Calculated properties

* trigonal TiHf2S4Se2 (P-3m1, trigonal): hybrid DFT (HSE06) calculated lowest direct bandgap 0.720 eV, harmonic mean of the directional hole effective masses 0.320 mₑ
* BeZn2SSe2 (Imm2): hybrid DFT (HSE06) calculated lowest direct bandgap 3.202 eV
* cubic RbAu (Fm-3m, cubic): ωB97X calculated lowest direct bandgap 6.354 eV
* tetragonal Cu2CaGeSe4 (I-42m, tetragonal): B3PW91 calculated lowest direct bandgap 2.063 eV
* trigonal SnCd2SSe2 (P3m1, trigonal): sX-LDA calculated lowest direct bandgap 0.964 eV
* monoclinic BiNbO4 (C2/c, monoclinic), +2% biaxial strain in the (001) plane, other dimensions held: LC-ωPBE calculated lowest direct bandgap 9.018 eV, ΔE vs. the undeformed cell 10.44 meV atom⁻¹, mean in-plane stress σ_∥ (positive = tensile) 6.097 GPa [expt.: BiNbO4 (P-1): optical gap 3.36 eV (at an unstated temperature, by diffuse reflectance, on a polycrystal)]
* YAgS2 (P-421m), on the lattice of YAgSe2: GW (G0W0 from r2SCAN) calculated lowest direct bandgap 2.300 eV
* rhombohedral CsK2InCl6 (R3, rhombohedral), +2% biaxial strain in the (0001) plane: DFT-PBEsol calculated lowest direct bandgap 3.908 eV
* trigonal LaZrTaO6 (P-31c, trigonal): r2SCAN+D3(BJ)-ATM calculated lowest direct bandgap 4.856 eV
* BaSr2Al3Sn3H3 (R3): DFT (r2SCAN) calculated lowest direct bandgap 1.456 eV
* tetragonal ordered Sc0.5In0.5N (P4mm, tetragonal): LMBJ calculated lowest direct bandgap 1.651 eV
* orthorhombic YTeI (Pmmn, orthorhombic): rev-vdW-DF2 calculated lowest direct bandgap 1.246 eV